* MgRh3Zn2 in P-3m1: PBEsol cell volume per atom 13.6 Å³ per atom
* CuCrTiS4 in P4_122, No. 91: r2SCAN+rVV10 cell volume per atom 17.3 Å³ per atom
* Ga3W2Se7 in P-6: HSE06+D3 cell volume per atom 22.1 Å³ per atom
* Mg3AlB6O in R3m, No. 160: r2SCAN cell volume per atom 9.2 Å³ per atom
* Y4ZrIr2 in C2/c, No. 15: r2SCAN cell volume per atom 25.4 Å³ per atom
* scheelite-type RbTcO4: r2SCAN cell volume per atom 18.7 Å³ per atom; vs experimental value: volume = 18.70 Å³/atom (diffraction)
* SnO2 in Pbca, No. 61: HSE06+D3 cell volume per atom 10.6 Å³ per atom; vs experimental value: SnO2 (P42/mnm): volume = 11.91 Å³/atom (diffraction)
* RbTaVO5F in Cc, No. 9: r2SCAN cell volume per atom 15.4 Å³ per atom
* AgMn4O8 in Cm, No. 8: r2SCAN cell volume per atom 10.5 Å³ per atom
* AgGaGeSiP4 in I-4, No. 82: r2SCAN+rVV10 cell volume per atom 19.9 Å³ per atom
* Cs2Pt3SnTe6 in R-3m: r2SCAN+rVV10 cell volume per atom 33.1 Å³ per atom
* KPt2S3 in R-3m, No. 166: r2SCAN+rVV10 cell volume per atom 22.5 Å³ per atom; vs experimental value: volume = 22.63 Å³/atom (diffraction)
* CAsOF7 in P2_1/m, No. 11: rev-vdW-DF2 cell volume per atom 14.0 Å³ per atom
* AgHgAl2SbTe3 in Pmm2, No. 25: r2SCAN cell volume per atom 31.5 Å³ per atom
* Ba3Sc2S6 in R-3c: r2SCAN cell volume per atom 25.9 Å³ per atom
* Hf2Be2C3 in R-3m, No. 166: r2SCAN cell volume per atom 10.2 Å³ per atom
* ZnSiSe3 in Cm, No. 8: r2SCAN+rVV10 cell volume per atom 23.4 Å³ per atom
* Co8Pt in P-31m, No. 162: r2SCAN cell volume per atom 11.4 Å³ per atom
* YScSe2 in Fd-3m, No. 227: r2SCAN cell volume per atom 22.1 Å³ per atom
* LaBi2 in Pnnm: r2SCAN+rVV10 cell volume per atom 32.0 Å³ per atom
* Cs3In2As3 in C2/m, No. 12: r2SCAN+rVV10 cell volume per atom 37.2 Å³ per atom
* HfNb in Pm-3m, No. 221: r2SCAN cell volume per atom 20.3 Å³ per atom
* Ti3MoC4 in I4/mmm, No. 139: r2SCAN cell volume per atom 10.1 Å³ per atom
* NiGe2SiO7 in P1, No. 1: r2SCANh cell volume per atom 10.4 Å³ per atom